Calculations on hexagonal MoSSe [P63mc, no. 186] with GW (G0W0@PBE) (remark: doubtful) yield a calculated E_gap of 0.98 eV. Experiment gives MoSSe (Janus 1H monolayer, P3m1) an optical gap of 1.75 eV (monolayer, 77 K, photoluminescence). With PBEsol, we obtain for orthorhombic barium bromide an a of 8.155 Å, a unit-cell edge length b of 4.900 Å, a lattice constant c of 9.831 Å, a volumetric mass density of 5.024 g/cm³, a mean nearest-neighbour (NN) spacing of 3.237 Å and a min. Ba–1NN distance of 3.183 Å. In the lab, it shows a = 8.276, b = 4.956, c = 9.919 Å (diffraction, on the paper's own axes) and a density of 4.781 g/cm³ (C23). With PET-OMAD-S (machine-learned potential), we obtain for orthorhombic Ge7C [Pmn21, no. 31] a compression modulus of 78 GPa. With HSE03, we obtain for monoclinic hafnium germanate [Pc, no. 7] a calculated minimum direct band gap of 5.539 eV. With SevenNet-0 (machine-learned potential), we obtain for orthorhombic BaCaZr2O6 [Amm2, no. 38] a lowest zone-center optical phonon frequency (negative if imaginary) of -90.77 1/cm. With HSE06@PBE, we obtain for an ultrathin sheet of In4AlGaTe6 a calculated E_gap of 2.29 eV. Calculations on AgCu [P3m1] (-2.25% biaxial strain in the (11-20) plane) with PBEsol (remark: doubtful) yield a strain energy E_s of 7.548 meV per atom. Calculations on cubic lanthanum cobaltite [Pm-3m, no. 221] with LDA (remark: doubtful: the result may owe much to the strain of another method's geometry) yield a magnetic moment per atom of 0.31 μB per atom. Experimentally, LaCoO3 (phase not stated) has a saturation moment per atom of 0.14 μB (film, 10 K, epitaxially strained on LSAT(111)). Calculations on rhombohedral Y3Sc4N7 [R-3m, no. 166] (R-3m order with 43% unlike pairs) with r²SCAN yield an effective mass of electrons of 0.22 m_e. With PBEsol, we obtain for rhombohedral MgZnSn2O6 [R3, no. 146] (+1.5% biaxial strain in the (0001) plane) a calculated minimum direct band gap of 1.939 eV. Calculations on monoclinic GePb5C5Sn [Cm, no. 8] (+3% biaxial strain in the (001) plane) with PET-OMAD-S (machine-learned potential) yield a V/N of 20.6 Å³ per atom. Calculations on pyrite-type ruthenium dioxide (at 3 GPa) with PBE yield a V/N of 9.5 Å³ per atom. In the lab, RuO2 (P42/mnm) at ambient pressure shows a volume of 10.45 Å³/atom (diffraction).